| compound | symmetry | case | measured | method | remark | result |
|---|---|---|---|---|---|---|
| La3Ti2N3O4 | I-4m2 | at 8 GPa | - | DFT (PBE) | - | volume per atom 13.0 Å^3/atom |
| Mn2SbBi | P-6m2 | - | - | DFT (LDA) | doubtful: it includes the strain energy of another functional's geometry | formation energy per atom 0.21 eV/atom |
| AuCdGa4 | Pmn2_1 | - | - | DFT (PBEsol) | - | calculated band gap 0.00 eV |
| CuSbS2 | Pnma | uniaxial strain ε = -0.5% along [001] | - | DFT (PBEsol) | - | E_strain 0.131 meV per atom; tension-positive uniaxial stress -0.363 GPa |
| SiC | Pmm2 | +1.2% biaxial strain in the (010) plane | unstrained SiC (phase not stated): band gap = 3.0 eV (indirect) | DFT (PBE) | - | calculated band gap 0.00 eV |
| cubic HfO2 | Fm-3m | - | - | DFT (PBEsol) | - | CBM effective mass 0.80 m0 |
| HfSiC2 | Cm | - | - | SevenNet-0 (machine-learned potential) | without LO-TO splitting | maximum zone-center phonon frequency (no LO-TO splitting) 760 cm^-1 |
| Zn3PbTe4 | P63mc | - | - | MACE-MPA-0 (machine-learned potential) | - | lowest q = 0 optical phonon frequency ν_opt (minus sign if imaginary) 13.51 cm^-1 |
| monoclinic BaBiO3 | C2/m | - | volume = 16.35 Å³/atom (diffraction) | vdW-DF2 | - | volume per atom 18.4 Å^3/atom |
| MnFePd3Ni3 | P2/m | - | - | DFT (LDA) | - | net magnetic moment μ 1.16 μB/atom |
| Si2As3PO14 | P1 | - | - | GLLB-SC | - | calculated band gap 5.08 eV |
| ScBiRu2O6 | R3 | - | - | MACE-MPA-0 (machine-learned potential) | - | elastic stiffness c44 51.47 GPa; VRH Poisson's ratio 0.399; vL (polycrystal) 5.455 km s⁻¹; transverse wave speed cT in a polycrystalline solid 2.241 km s⁻¹; Debye temperature from elastic wave velocities 326.9 K |